Simulation summary

PBEsol run on GaV2 in I4/mmm finished: bulk resistivity at room temperature = 28.1 μΩ·cm
r2SCAN run on HfCo2Si2 in I4/mmm, +3% biaxial strain parallel to (100) finished: c = 9.842 angstrom, mass density = 8.644 g cm⁻³, average nearest-neighbor distance = 2.359 angstrom, minimum distance from Si to its nearest neighbors = 2.227 angstrom, maximum distance from Si to its first-shell neighbors = 2.395 angstrom, lattice strain perpendicular to the (100) planes = -2.300 %
HSE06 run on bct Si in I4/mmm, [001] axis strained uniaxially by +0.75% finished: calculated direct gap E_g,dir = 0.822 eV [measured: unstrained Si (diamond, Fd-3m): smallest direct gap 3.4 eV (approximate)]
r2SCAN run on CuGe2Sb3 in Imm2 finished: formation enthalpy = 0.07 eV atom⁻¹
rVV10 run on Cd2STe in R-3m, at 2 GPa finished: density of states N(E) averaged over approximately E_F ± 0.2 eV = 0.270 states/eV per atom, average v_F = 4.991 10⁵ m/s
MACE-MPA-0 (machine-learned potential) run on In5Ga2As2Sb5 in R3m finished: lowest Γ-point phonon frequency excluding acoustic modes (imaginary reported as negative) = 21.03 cm⁻¹
r2SCAN run on Ag3Si in Pmm2 finished: atomic volume = 16.8 Å^3/atom
PBEsol run on Tl6AsPO8 in P3 finished: calculated E_g = 2.43 eV
PBEsol+D3(BJ) run on GaN in P42/mnm finished: calculated direct gap E_g,dir = 1.911 eV [measured: GaN (P63mc): band gap 3.34 eV]
HSEsol run on Nb4Mo in I4/m finished: density of states N(E) averaged over approximately E_F ± 0.2 eV = 1.011 states/eV per atom
PBEsol run on Si6CSn4Ge in P1 finished: density of states N(E) averaged over approximately E_F ± 0.4 eV = 0.113 states/eV per atom, highest Γ-point phonon frequency of the simulation cell = 646.3 cm⁻¹, formation energy referenced to the C2 phases of Si6CGe5 and Si6CSn5 = 21.51 meV atom⁻¹
WC run on AlAg2BO4 in I-4 finished: atomic volume = 10.9 Å^3/atom
r2SCAN run on MoNa2OBr5 in I4mm (remark: not the ground state; doubtful: it relaxed to a cell whose proportions differ from the given one's by over 8%) finished: magnetic moment per atom = 0.11 μB per atom
WC run on Cu4CdCa in F-43m finished: calculated E_g = 0.00 eV
LDA run on Sc2OS2 in Cmc21 finished: calculated E_g = 1.60 eV
rev-vdW-DF2 run on SnZnPb3Te5 in R3m finished: formation enthalpy = -0.40 eV atom⁻¹
HSE06 run on MnP-type NiSi in Pnma, +3% biaxial strain parallel to (001) finished: density of states N(E) averaged over approximately E_F ± 0.2 eV = 0.191 states/eV per atom, energy relative to the unstrained structure = 20.34 meV atom⁻¹, average of the two in-plane principal stresses (tension taken as positive) = 8.132 GPa
PBEsol run on fluorite-type BaBr2 finished: atomic volume = 36.7 Å^3/atom [measured: BaBr2 (Pnma): volume 33.90 Å³/atom (diffraction)]
rSCAN run on Ag3P in Pmmn (remark: doubtful: it includes the strain energy of another functional's geometry) finished: formation enthalpy = 0.18 eV atom⁻¹
HSE03 run on AgPd2Sr2 in Immm, sheared by +2.25% between the [010] and [100] axes finished: calculated E_g = 0.00 eV
r2SCAN run on SrCa5P3At3 in Cm finished: hole conductivity effective mass (directional harmonic mean) = 0.651 mₑ, highest Γ-point phonon frequency of the simulation cell = 267.2 cm⁻¹, formation energy referenced to the R-3m phases of Sr2PAt and Ca2PAt = 4.126 meV atom⁻¹
r2SCAN run on La3Zn2Al in P4/mmm finished: density of states N(E) averaged over approximately E_F ± 0.2 eV = 0.998 states/eV per atom, polarization-averaged intraband plasma energy = 4.034 eV, ħω_p,ab = 3.870 eV, unscreened plasma frequency along c = 4.343 eV, direction-averaged resistivity scaling figure of merit (ρ_0λ) = 13.49 10⁻¹⁶ Ω m², in-plane ρ_0 × λ (⊥ c) = 13.14 10⁻¹⁶ Ω m²
r2SCAN+D3(BJ) run on RbCsTe in P4/nmm (remark: doubtful) finished: hole conductivity effective mass (directional harmonic mean) = 2.785 mₑ
SCAN+rVV10 run on SnIn2Cl2Br2 in C2/m finished: formation enthalpy = -0.95 eV atom⁻¹